rhombohedral Bi<sub>2</sub>Se<sub>3</sub> (space group R-3m, rhombohedral), -4.5% uniaxial strain along [0001] by GFN1-xTB (tight binding) (remark: without LO-TO splitting) → top optical phonon 204 cm⁻¹ [observed: unstrained Bi2Se3 (R-3m): highest zone-centre phonon = 173 cm⁻¹ (Raman)]
Cu<sub>2</sub>Ag<sub>2</sub>Al (space group I4/mmm, tetragonal) by PET-MAD-S 1.6 (machine-learned potential) (remark: without LO-TO splitting) → top optical phonon 288 cm⁻¹
PbCdSn2Se4 (space group P2/m), +0.8% biaxial strain in the (001) plane by PET-OMAD-S (machine-learned potential) (remark: without LO-TO splitting) → top optical phonon 146 cm⁻¹
HfRhNiCu (space group Pmmm), -1.6% biaxial strain in the (001) plane by r2SCAN meta-GGA (remark: without LO-TO splitting) → top optical phonon 242 cm⁻¹
Zn<sub>2</sub>GeO<sub>4</sub> (space group Cmmm, orthorhombic), on the lattice of Zn2SnO4 by GGA-PBEsol (remark: doubtful: two programs disagree under PBEsol; without LO-TO splitting) → top optical phonon 615 cm⁻¹ [observed: unstrained Zn2GeO4 (R-3): highest zone-centre phonon = 802 cm⁻¹ (micro-Raman)]
Ga<sub>2</sub>Se<sub>2</sub>S (space group Cm, monoclinic) by rVV10 (remark: without LO-TO splitting) → top optical phonon 325 cm⁻¹
PdP<sub>2</sub>O<sub>6</sub> (space group Pmna, orthorhombic), -1.5% uniaxial strain along [100] by r2SCAN meta-GGA (remark: without LO-TO splitting) → top optical phonon 1207 cm⁻¹
MgNi<sub>3</sub>Ag<sub>2</sub> (space group P-3m1, trigonal) by r2SCAN meta-GGA (remark: without LO-TO splitting) → top optical phonon 289 cm⁻¹
Ba2MnZn2As2O2 (space group I4/mmm), -1% biaxial strain in the (001) plane by r2SCAN meta-GGA (remark: without LO-TO splitting) → top optical phonon 417 cm⁻¹
HgCu<sub>4</sub> (space group I4/m, tetragonal), +1% uniaxial strain along [110] by GGA-PBEsol (remark: without LO-TO splitting) → top optical phonon 201 cm⁻¹
scheelite-type ScVO<sub>4</sub> by HSEsol (remark: without LO-TO splitting) → top optical phonon 881 cm⁻¹ [observed: highest zone-centre phonon = 826.1 cm⁻¹ (powder, Raman)]
NbVO<sub>5</sub> (space group P4/nmm, tetragonal) by GGA-PBEsol (remark: without LO-TO splitting) → top optical phonon 975 cm⁻¹
NiAs-type PtSn (space group P63/mmc) by r2SCAN meta-GGA (remark: without LO-TO splitting) → top optical phonon 187 cm⁻¹
Nb<sub>3</sub>Se (space group Pm-3n, cubic) by DFT-LDA (remark: without LO-TO splitting) → top optical phonon 297 cm⁻¹
Zn<sub>3</sub>CdAl<sub>2</sub>P<sub>2</sub>N<sub>8</sub> (space group P1, triclinic) by PET-MAD-S 1.6 (machine-learned potential) (remark: without LO-TO splitting) → top optical phonon 956 cm⁻¹
zinc-blende AlAs, +3% uniaxial strain along [110] by r2SCAN meta-GGA (remark: without LO-TO splitting) → top optical phonon 357 cm⁻¹ [observed: unstrained AlAs (zinc blende, F-43m): highest zone-centre phonon = 363 cm⁻¹ (Raman)]
CoPd<sub>3</sub> (space group P4/mmm, tetragonal), +2% biaxial strain in the (001) plane by HSE06 hybrid DFT (remark: without LO-TO splitting) → top optical phonon 252 cm⁻¹
In5SnSb3Te (space group P1), -3.6% uniaxial strain along [010] by r2SCAN meta-GGA (remark: without LO-TO splitting) → top optical phonon 193 cm⁻¹
MgSe<sub>2</sub> (space group R-3m, rhombohedral), +3.6% biaxial strain in the (0001) plane, other dimensions held by GGA-PBEsol (remark: without LO-TO splitting) → top optical phonon 262 cm⁻¹
NbAsP (space group C2/m, monoclinic) by N12 (remark: without LO-TO splitting) → top optical phonon 399 cm⁻¹
w-BN by r2SCAN meta-GGA (remark: without LO-TO splitting) → top optical phonon 1145 cm⁻¹ [observed: BN (hexagonal, AA' stacking, P63/mmc): highest zone-centre phonon = 1366 cm⁻¹ (Raman spectroscopy)]
Mn2FeCoAl8 (space group I4/mmm) by GGA-PBEsol (remark: without LO-TO splitting) → top optical phonon 440 cm⁻¹
Cd<sub>2</sub>SrO<sub>3</sub> (space group P-3m1, trigonal) by GGA-PBEsol (remark: without LO-TO splitting) → top optical phonon 446 cm⁻¹
Nb2SnS2Se4 (space group P3m1) by rVV10 (remark: without LO-TO splitting) → top optical phonon 329 cm⁻¹